DFT results

* Hf2ZrNbN4 (P-6m2, no. 187): r2SCAN volume 11.5 Å3/atom
* (110)-oriented RbNbS3 surface (Cmc2_1, no. 36), slab thickness = 12.2 Å: LDA CBM depth below vacuum 4.45 eV
* Ni2AgIn (P-6m2, no. 187), Cu replacing Ag (Cu_Ag) (site 2 of 3), sublattice concentration 1/9: MACE-MPA-0 (machine-learned potential) energy of substitution 0.14 eV
* SrIn5 (F-43m, no. 216), Cd replacing In (Cd_In) (6-fold site), sublattice concentration 1/20: r2SCAN a-axis lattice constant 8.816 Å, volume change per atom -0.210 %
* BaSrPtSi, (11-20)-oriented film, slab thickness of about 11 Å, indexed in the ordered cell, Ba atoms nearest the surface replaced with Ca: r2SCAN N(E) within ~0.2 eV of E_F 0.746 states/eV per atom
* CuP2BiSe6 (R-3, no. 148): rev-vdW-DF2 electron band mass 0.16 mₑ
* Rb3Tl2AgO2S (P-4m2): MACE-MPA-0 (machine-learned potential) highest Γ-point phonon frequency of the simulation cell 511.0 cm^-1
* (100)-oriented Co5NiAl6 surface (P2/m, no. 10), slab thickness = 12.0 Å: r2SCAN average nearest-neighbor distance 2.415 Å, separation of the film's two opposite outermost atomic planes 10.37 Å, shortest interatomic distance 2.358 Å
* (010)-oriented In2Al3P4Sb surface (Cm, no. 8), slab thickness = 4.1 Å: r2SCAN calculated smallest direct gap 2.295 eV
* TaMo3ReS10, W replacing Mo (W_Mo) (site 3 of 3) in a sheet, sublattice concentration 1/6: PBEsol a-axis lattice constant 3.163 Å, cell parameter along the b axis 13.72 Å, thickness between the outermost atoms 3.181 Å, avg. dopant–NN distance (6 neighbors) 2.401 Å, relative change in area per atom 0.014 %
* (11-20)-oriented ZnMoF6 surface (R-3, no. 148), slab thickness = 13.0 Å: HSE12s calculated energy gap 1.88 eV
* W4MoS6Te4 (Cm), sheet, 2 layers: LDA (remark: doubtful) CBM depth below vacuum 3.74 eV
* (100)-oriented BaAuAgGe2 surface (I-4m2, no. 119), slab thickness = 4.6 Å: r²SCAN+SOC electron work function 3.16 eV
* CaAu4Ag2 (I4/mmm, no. 139): r2SCAN N(E) within ~0.4 eV of E_F 0.317 states/eV per atom
* PtAg5 (P4/mmm, no. 123), neutral vacant Pt site (Va_Pt), 24-atom simulation cell, Pt-rich chemical potentials: r2SCAN formation energy 0.83 eV
* Ti6CoS2 (P31m), neutral Ti vacancy (12-fold site), 27-atom cell: v2-sregTM N(E) within ~0.4 eV of E_F 0.820 states/eV per atom
* ZnInAsTe (R3m), (11-20) surface, 10.7 Å film: r²SCAN+rVV10 ionization energy 5.26 eV
* hexagonal LaBr3 (P63/m), O substituting for Br, 8.33% O: HSE06 (remark: doubtful: the cells may differ in a second way, such as a distortion that only some of them made, so their differences needn't come from the stated change) calculated max. energy gap near E_F 2.332 eV, calculated energy gap between occupied and unoccupied states 2.127 eV [measured: undoped LaBr3 (P63/m): band gap = 5.9 eV]
* (110)-oriented BiAlTe3 surface (P2_1/m, no. 11), slab thickness = 11.1 Å: LDA CBM depth below vacuum 4.46 eV
* Hf3IrAl3Si2 (P-62m, no. 189): PBEsol bulk modulus K 155 GPa
* (100)-oriented LaAg3Al surface (I4mm, no. 107), slab thickness = 8.6 Å: r2SCAN electron work function 3.56 eV
* Ni2MoGe3 (Pmc21): r2SCAN a-axis lattice constant 3.520 Å, cell parameter along the b axis 8.908 Å, lattice constant c 5.371 Å
* BaPb2Sc4O9 (R-3m, no. 166): HSE06 E_f -2.92 eV per atom
* Ti2Ni (I4/mmm, no. 139): LDA N(E) within ~0.2 eV of E_F 0.807 states/eV per atom, mean Fermi speed 3.239 10⁵ m/s
* (001)-oriented LaVO4 surface (I4_1/a, no. 88), slab thickness = 8.9 Å: r²SCAN+SOC ionization energy 7.08 eV
* In2MnTeO8 (Cmmm), (010) surface, 10.4 Å film: r2SCAN CBM depth below vacuum 6.60 eV
* ScPt2Si2 (P4/nmm, no. 129): PBEsol N(E) within ~0.2 eV of E_F 0.437 states/eV per atom, Hill shear modulus 56.68 GPa, Hill Young's modulus E_H 153.5 GPa, stiffness matrix element C11 215.9 GPa, stiffness matrix element C12 136.1 GPa, stiffness matrix element C13 157.3 GPa
* CoIn6 (P4/mmm, no. 123), neutral vacant Co site (Va_Co), periodic cell with 28 atoms: r2SCAN N(E) within ~0.4 eV of E_F 0.544 states/eV per atom
* Nb2WReSe8 (Pmm2): HSE06+D3(BJ) N(E) within ~0.4 eV of E_F 0.238 states/eV per atom, spin polarisation near the Fermi level -42.55 %, maximum local spin moment 0.597 Bohr magnetons
* ZnIn4Sb4Se (Cm, no. 8): HSE06 calculated energy gap 0.24 eV
* zinc blende HgSe, Li replacing Hg (Li_Hg), sublattice concentration 1/16: HSE06 calculated energy gap between occupied and unoccupied states 0.000 eV
* (100)-oriented CoVS3 surface (P2_1/m, no. 11), slab thickness = 5.8 Å: HSE06 electron work function 6.14 eV